According to r2SCAN, Ac2ZnHg in Fm-3m has a volume of 31.4 Å³ per atom.
According to HSE06@PBE, AlGa2P3 in I-4m2 has a theoretical band gap of 2.27 eV.
At the LDA level, SnCu2Ag in Pm shows a density of states within about 0.2 eV of the Fermi level of 0.240 states/eV per atom.
According to PBE, NbBiSr2S6 in P4/mmm has a formation energy of -0.95 eV per atom.
At the SCAN level, In3BN4 in P3m1 shows a theoretical smallest direct gap of 0.377 eV.
At the LDA level, rock salt lithium chloride (ε_biax = +2% in the (110) plane, all other strains zero) shows an energy relative to the unstrained cell of 3.645 meV/atom and a mean in-plane stress, positive in tension of 1.816 GPa.
According to HSE06, a sheet of MnBi2S4 has an electron affinity of 4.37 eV.
According to PET-OMat-S (machine-learned potential), cubic BAs in F-43m (+1.12% shear strain between [001] and [110]) (remark: without LO-TO splitting) has a highest zone-center phonon of 690 cm⁻¹. In experiments on unstrained BAs (zinc blende, F-43m), the highest zone-centre phonon is 697.7 cm⁻¹ (single crystal, Raman spectroscopy).
At the PBEsol level, KHgCl3 in Pm-3m (on the lattice of KCdCl3) shows a density of states within about 0.2 eV of the Fermi level of 0.092 states/eV per atom.
At the GW (G0W0 from PBE) level, ordered In0.5Ga0.5N in P3m1 shows a theoretical band gap of 0.79 eV. In experiments on In0.5Ga0.5N (alloy, wurtzite, P63mc), the band gap is 1.75 eV (film, 295 K, optical absorption).
According to AM05, Ni5PdFeMn in P4/mmm has a theoretical band gap of 0.00 eV.
According to vdW-DF-C09, MgZnSn2O6 in R3 has a theoretical band gap of 1.96 eV.
At the PBEsol level, Al3Sc2YN6 in C2/m (biaxially strained by -2% in the (001) plane) shows a longest distance from Y to its first shell of neighbours of 2.261 Å and a strain normal to the (001) plane of 0.831 %.
At the PBEsol level, GaLiC in F-43m (remark: without LO-TO splitting) shows a highest zone-center phonon of 538 cm⁻¹.
At the PBEsol level, anti-CdCl2-type caesium oxide in R-3m (biaxially strained by +1% in the (0001) plane) shows a lowest optical phonon at the zone centre (negative if imaginary) of 51.67 cm⁻¹, a mean electronic relative permittivity of 4.615 and a long-wavelength refractive index (mean over directions) of 2.148.
At the PBEsol level, Co2NiSi6 in P-3m1 shows a volume of 12.6 Å³ per atom.